We ran SevenNet-l3i5 (machine-learned potential) on M-type lutetium tantalate (C2/c, #15) and found that its average volume per atom is 12.0 A^3/atom. Experiment gives LuTaO4 (P2/c) a volume of 11.92 Å³/atom (diffraction).
We ran MEAM (force field) on dhcp palladium (+0.8% uniaxial strain parallel to [11-20]) and found that its average volume per atom is 14.7 A^3/atom. Experiment gives unstrained Pd (Fm-3m) a volume of 14.75 Å³/atom (diffraction).
We ran r²SCAN+rVV10 on Sn3Si7 (I-4m2, #119) and found that its average volume per atom is 23.8 A^3/atom.
When Ag2GaAlSe4 (I-42m, #121) is calculated with MACE-MPA-0 (machine-learned potential), the average volume per atom is 25.5 A^3/atom.
When wurtzite magnesium telluride is calculated with r2SCAN, the average volume per atom is 33.7 A^3/atom. In the lab, it shows a volume of 32.42 Å³/atom (diffraction).
We ran PBEsol on hcp gallium and found that its average volume per atom is 17.8 A^3/atom. Experiment gives Ga (Cmcm) a volume of 18.63 Å³/atom (220 K, diffraction).
We ran PBEsol on La2NiZnSi2 (Pmm2, #25) (remark: doubtful: it relaxed to a cell whose proportions differ from the given one's by over 8%) and found that its average volume per atom is 20.8 A^3/atom.
We ran PET-OMAD-S (machine-learned potential) on ZrNbAs (P4/nmm, #129) and found that its average volume per atom is 17.9 A^3/atom.
When WRh3 (P63/mmc, #194) is calculated with TM, the average volume per atom is 14.1 A^3/atom. Measurements on WRh3 (P63/mmc) find a volume of 14.00 Å³/atom (diffraction).
We ran r2SCAN on Cu2PtNiAl2 (P4mm) and found that its average volume per atom is 12.7 A^3/atom.
When Hf2SiGe (Pmn21, #31) is calculated with r2SCAN, the average volume per atom is 17.5 A^3/atom.
We ran r2SCAN on CrB-type NbB (Cmcm) (+4.5% biaxial strain in the (010) plane) and found that its average volume per atom is 12.2 A^3/atom. Measurements on unstrained NbB (Cmcm) find a volume of 11.39 Å³/atom (diffraction).
We ran r²SCAN+D3(BJ) on RhCuTe4 (P2/m) (-1.6% uniaxial strain along [100]) and found that its average volume per atom is 24.4 A^3/atom.
We ran r2SCAN on La2S3 (lanthanum(III) sulfide) (C2/m, #12) and found that its average volume per atom is 31.6 A^3/atom. Experimentally, La2S3 (Pnma) has a volume of 25.78 Å³/atom (diffraction).
When CrB4 (chromium tetraboride) (Immm, #71) is calculated with PET-OMat-S (machine-learned potential), the average volume per atom is 7.4 A^3/atom. As measured, CrB4 (Immm) has a volume of 7.45 Å³/atom (diffraction).
When MnCr2SnO6 (R3, #146) is calculated with rigid-ion Morse (force field), the average volume per atom is 10.9 A^3/atom.